Simulation summary

When orthorhombic Ba3Al2F12 (Pnnm) is calculated with hybrid DFT (HSE06), the calculated band-gap energy is 9.21 eV.
When Ba4P2O (I4mm) is calculated with DFT (r2SCAN), the high-frequency dielectric constant ε_∞ is 7.33.
When Zn2W3O8 (P63mc) (temperature: 300) is calculated with Boltzmann equation in PET-MAD, on a structure that the potential relaxed and DFT didn't, the mean phonon thermal conductivity κ_ph at 300 K from the Peierls-Boltzmann equation with a learned interatomic potential is 11.48 W/(m K), the largest eigenvalue of the κ_l tensor at 300 K (MLIP + BTE) is 14.14 W/(m K), the lattice thermal conductivity along the least conductive direction at 300 K (BTE, machine-learned potential) is 6.17 W/(m K), the lattice thermal conductivity anisotropy ratio κ_max/κ_min at 300 K (BTE, machine-learned potential) is 2.29, the direction-averaged LTC in the isotopically pure limit at 300 K (MLP-based phonon BTE) is 11.72 W/(m K) and the average phonon broadening relative to mode frequency at 300 K from the BTE with a machine-learning force field is 1.1 %.
In the lab, Li2WO4 (R-3) shows a static permittivity of 5.5 (polycrystal, microwave measurement at 15.7 GHz). We ran DFT (r2SCAN) on rhombohedral Li2WO4 (R-3) and found that its total (electronic + ionic) dielectric constant is 5.0.
We ran r2SCAN+rVV10 on tetragonal Sr2ScO3Cl (P4/nmm) (remark: or more) and found that its maximum eigenvalue of the hole effective-mass tensor is 50 m0.
When cubic CaAuSn (F-43m) is calculated with DFT (PBEsol), the electron-phonon resistivity at 300 K is 31.8 μΩ-cm.
When monoclinic Cd(SCN)2 (P2_1/c) is calculated with DFT (r2SCAN), the high-frequency dielectric constant ε_∞ is 3.75, the lowest Γ-point optical vibrational wavenumber is 30 cm-1 and the maximum zone-center phonon frequency with LO-TO splitting is 2117 cm-1.
When BaZrS3 (Pnma) is measured, the thermal conductivity is 1.55 W/(m K) (295 K, time-domain thermoreflectance). We ran Boltzmann equation in PET-MAD, on a structure that the potential relaxed and DFT didn't on orthorhombic perovskite BaZrS3 (temperature: 300) and found that its mean phonon thermal conductivity κ_ph at 300 K from the Peierls-Boltzmann equation with a learned interatomic potential is 2.03 W/(m K), its largest eigenvalue of the κ_l tensor at 300 K (MLIP + BTE) is 2.26 W/(m K), its lattice thermal conductivity along the least conductive direction at 300 K (BTE, machine-learned potential) is 1.91 W/(m K), its lattice thermal conductivity anisotropy ratio κ_max/κ_min at 300 K (BTE, machine-learned potential) is 1.18, its direction-averaged LTC in the isotopically pure limit at 300 K (MLP-based phonon BTE) is 2.04 W/(m K) and its average phonon broadening relative to mode frequency at 300 K from the BTE with a machine-learning force field is 4.0 %.
When rhombohedral SnSe2 (R-3m) (temperature: 300, bands: hse06, carriers: electrons, doping: 19) is calculated with r2SCAN's bands fitted to HSE06's (with spin-orbit coupling), the E_CBM − E_VBM of the bands used (HSE06+SOC) is 0.78 eV.
We ran DFT (r2SCAN) on monoclinic Ag2HgAl2Se5 (C2) and found that its electron effective mass in the lightest direction is 0.14 m0, its largest principal value of the conduction-band effective mass tensor is 0.17 m0, its electron density-of-states effective mass is 0.15 m0, its CB to CB+1 separation ΔE at the CBM k-point is 2.67 eV, its closest approach in energy of the next band to the lowest conduction band in the vicinity of the CBM is 2.51 eV and its smallest principal effective mass of holes is 1.08 m0.
We ran PBEsol, at 300 K with vibrations on PrRu2B2 (Fddd) and found that its V(300 K) from PBEsol including phonons is 14.75 Å³ per atom.
We ran r2SCAN+rVV10 on orthorhombic SrIn4PbTe2 (Cmcm) and found that its magnetic moment is 0.00 μB per atom.
When hexagonal SrGaSi (P-6m2) is calculated with r2SCAN+rVV10, the flat-surface solar absorptance is 56 %, the −Re(ε)/Im(ε) at a wavelength of 633 nm is 0.00, the power reflection coefficient at 633 nm is 31 %, the T_vis (daylight, 10 nm thick film) is 36 % and the polarised reflectance contrast ΔR at 633 nm is 21 points.
We ran DFT (r2SCAN) on Re2AlSi2 (I4/mmm) and found that its magnetic moment is 0.00 μB per atom.
We ran r2SCAN+rVV10 on monoclinic LuCBr (C2/m) and found that its minimum principal-axis plasma energy ħω_p,min is 0.40 eV, its flat-surface solar absorptance is 54 %, its −Re(ε)/Im(ε) at a wavelength of 633 nm is 0.00 and its power reflection coefficient at 633 nm is 35 %.
When PdBi2 (phase not stated) is measured, the superconducting temperature is 1.7 K (half of normal resistance lost). We ran anisotropic Eliashberg theory in PBEsol on cubic PdBi2 (Fm-3m) and found that its superconducting critical temperature T_c (anisotropic Migdal–Eliashberg) is 0.0 K.